DFT results

[r2SCAN meta-GGA] Be1 Cu2 Ge1 Se4 [I-42m]: shear modulus = 34.9 GPa, Young's modulus = 90.1 GPa, Poisson ratio = 0.29, density = 5.36 g/cm³, hydrostatic bulk modulus = 71.5 GPa, universal anisotropy index = 0.66
[r2SCAN meta-GGA] Fe1 Ni3 [P63/mmc]: shear modulus = 98.0 GPa, Young's modulus = 255 GPa, Poisson ratio = 0.30, density = 8.89 g/cm³, hydrostatic bulk modulus = 212 GPa, universal anisotropy index = 0.20
[r2SCAN meta-GGA] La2 Pt1 Si1 [Amm2]: shear modulus = 24.4 GPa, Young's modulus = 65.8 GPa, Poisson ratio = 0.35, density = 8.02 g/cm³, hydrostatic bulk modulus = 69.3 GPa, universal anisotropy index = 0.48
[r2SCAN meta-GGA] AgGa4Al7 [P-3m1]: shear modulus = 21.0 GPa, Young's modulus = 58.0 GPa, Poisson ratio = 0.38, density = 4.85 g/cm³, hydrostatic bulk modulus = 82.2 GPa, universal anisotropy index = 0.29
[r2SCAN meta-GGA] 4H-ZnSe: shear modulus = 29.9 GPa, Young's modulus = 77.7 GPa, Poisson ratio = 0.30, density = 5.27 g/cm³, hydrostatic bulk modulus = 65.0 GPa, universal anisotropy index = 0.19; vs experiment: ZnSe (F-43m): shear modulus = 28.9 GPa (polycrystal, ultrasonic pulse-echo overlap), Young's modulus = 69 GPa, density = 5.27 g/cm³ (300 K), bulk modulus = 64 GPa; ZnSe (zinc blende, F-43m): Poisson's ratio = 0.28
[r2SCAN meta-GGA] hexagonal Eu(OH)3: shear modulus = 26.4 GPa, Young's modulus = 70.9 GPa, Poisson ratio = 0.34, density = 5.28 g/cm³, hydrostatic bulk modulus = 71.9 GPa, universal anisotropy index = 0.78; vs experiment: density = 5.37 g/cm³
[r2SCAN meta-GGA] MnRhZn4 [Immm]: shear modulus = 73.5 GPa, Young's modulus = 186 GPa, Poisson ratio = 0.27, density = 8.45 g/cm³, hydrostatic bulk modulus = 132 GPa, universal anisotropy index = 0.23
[r2SCAN meta-GGA] C3 Ca4 N2 Ni3 [C2/m]: shear modulus = 37.9 GPa, Young's modulus = 98.8 GPa, Poisson ratio = 0.30, density = 3.74 g/cm³, hydrostatic bulk modulus = 82.4 GPa, universal anisotropy index = 2.0
[r2SCAN meta-GGA] Ga2 S4 Sb1 [P4/nnc]: shear modulus = 21.7 GPa, Young's modulus = 50.9 GPa, Poisson ratio = 0.17, density = 3.82 g/cm³, hydrostatic bulk modulus = 24.4 GPa, universal anisotropy index = 0.98
[r2SCAN+U] Co1 Mg6 Mn1 O8 [P4/mmm]: shear modulus = 115 GPa, Young's modulus = 282 GPa, Poisson ratio = 0.22, density = 4.20 g/cm³, hydrostatic bulk modulus = 169 GPa, universal anisotropy index = 0.14
[r2SCAN+U] B1 Fe1 H1 O9 P2 Rb1 [P21/c]: shear modulus = 28.1 GPa, Young's modulus = 69.0 GPa, Poisson ratio = 0.23, density = 3.19 g/cm³, hydrostatic bulk modulus = 32.5 GPa, universal anisotropy index = 2.8
[r2SCAN meta-GGA] Ca1 Mg4 Si2 [P42/mnm]: shear modulus = 35.5 GPa, Young's modulus = 86.9 GPa, Poisson ratio = 0.23, density = 2.12 g/cm³, hydrostatic bulk modulus = 52.5 GPa, universal anisotropy index = 0.09
[r2SCAN+rVV10] Mn1 S6 Ti2 [C2/m]: shear modulus = 19.7 GPa, Young's modulus = 50.4 GPa, Poisson ratio = 0.28, density = 3.26 g/cm³, hydrostatic bulk modulus = 30.8 GPa, universal anisotropy index = 10
[r2SCAN meta-GGA] Co1 La6 Mg2 Ni1 [I4/m]: shear modulus = 7.8 GPa, Young's modulus = 21.9 GPa, Poisson ratio = 0.40, density = 5.15 g/cm³, hydrostatic bulk modulus = 36.1 GPa, universal anisotropy index = 1.0
[r2SCAN+rVV10] C14H12BrClOS [P1]: shear modulus = 5.1 GPa, Young's modulus = 13.3 GPa, Poisson ratio = 0.30, density = 1.71 g/cm³, hydrostatic bulk modulus = 10.8 GPa, universal anisotropy index = 1.2
[r2SCAN meta-GGA] La2 Pd3 Sb1 [P63/mmc]: shear modulus = 20.6 GPa, Young's modulus = 57.3 GPa, Poisson ratio = 0.39, density = 8.23 g/cm³, hydrostatic bulk modulus = 82.5 GPa, universal anisotropy index = 1.9